Calculated properties

At the HSE06 hybrid DFT level, orthorhombic Be2SiON2 in Cmc21 shows a calculated band gap of 7.0 eV.
According to r2SCAN+rVV10, trigonal Cr2SnBi4 in P3m1 has a density of 9.15 g/cm³, an energy above competing phases of 175 meV/atom, a cohesive energy of 2.85 eV/atom and a states at Fermi level of 0.60 per eV per atom.
According to diffusion Monte Carlo on cohesion (with LDA's fixed nodes), BeAl2SiN4 in I-42m has a cohesive energy by diffusion Monte Carlo of 5.81 eV per atom.
According to r2SCAN+rVV10, InTe2 in Pmma has a formation energy of -0.3 eV per atom.
At the r2SCAN meta-GGA level, Mg2PdO4 in Imma shows a net magnetic moment of 0.0 μB per atom.
At the r2SCAN+rVV10 level, orthorhombic Zn4SnO5 in Pca21 shows an energy above competing phases of 15 meV/atom.
At the r2SCAN+rVV10 level, trigonal Au2HfS3 in P-3m1 shows a density of 8.01 g/cm³, an energy above competing phases of 42 meV/atom and a cohesive energy of 4.81 eV/atom.
According to r2SCAN meta-GGA, orthorhombic Ga2HfO5 in Cmc21 has a density of 6.92 g/cm³, an energy above competing phases of 103 meV/atom and a cohesive energy of 5.91 eV/atom.
According to r2SCAN meta-GGA, hexagonal Y3N in P6322 has a largest atomic moment of 0.18 μB, a magnetisation of 0.27 T and a size of the spin polarisation at Fermi level of 54 %.
When CsFeO2 (Pbca) is measured, the ordered moment is 3.9 μB (for Fe, neutron powder diffraction). According to r2SCAN+U, tetragonal CsFeO2 in P42/ncm has a largest atomic moment of 3.72 μB, a magnetisation of 0.00 T and a lead of parallel spins over the best other order of -301 meV per magnetic atom.
At the r2SCAN+rVV10 level, triclinic Y4Be4(BO4)[B3O8(OH)2](OH)6 in P1 shows a shear modulus of 86 GPa and a Young's modulus of 215 GPa.
According to r2SCAN meta-GGA, PdZrO3 in P-1 has a volume of 12 Å³ per atom.
According to r2SCAN meta-GGA, tetragonal Be13Si3B6C2 in P-4m2 has a volume of 8 Å³ per atom.
At the r2SCAN meta-GGA level, orthorhombic Ba2CuZrN3 in Pmma shows a formation energy of -1.0 eV per atom.
According to r2SCAN meta-GGA, Zr2Cr3Si5 in C2/c has a largest atomic moment of 1.81 μB, a magnetisation of 0.00 T, a size of the spin polarisation at Fermi level of 0.00 % and a lead of parallel spins over the best other order of -40 meV per magnetic atom.
At the r2SCAN meta-GGA level, cubic TmFePt4 in F-43m shows a volume of 17 Å³ per atom.
According to r2SCAN meta-GGA, delta-titanium(II) hydride (remark: the magnetic order is undecided) has a largest atomic moment of 0.14 μB, a magnetisation of 0.12 T, a size of the spin polarisation at Fermi level of 11 % and a lead of parallel spins over the best other order of 2 meV per magnetic atom.
At the r2SCAN+rVV10 level, orthorhombic FeBSe3 in Pmma (spin-paired calculation) shows a formation energy of 0.0 eV per atom.
At the r2SCAN+rVV10 level, monoclinic TlCaCd4O(OH)6F5 in Pm shows a net magnetic moment of 0.0 μB per atom.
According to r2SCAN+U, the (113) surface of BaYCuFeO5 in P4/nmm (remark: may be polar) has a surface energy of 1.1 J/m².
According to r2SCAN+rVV10, Fr4SnTe4 in I-42m has a bulk modulus of 14 GPa.
According to an optimally tuned hybrid (PBE-based), tetragonal potassium cyanide in P4/mmm has a calculated excess of the least direct gap over the band gap, by the optimally tuned hybrid of 0.03 eV, a tuned share of exact exchange at short range of 42.3 % and a spread of the Wannier function that it's tuned on of 4.66 Å².
According to r2SCAN meta-GGA, monoclinic HfSi2O6 in C2/c has a volume of 13 Å³ per atom.
According to r2SCAN+rVV10, monoclinic ZnGa2HfS6 in C2/m has a formation energy of -1.1 eV per atom.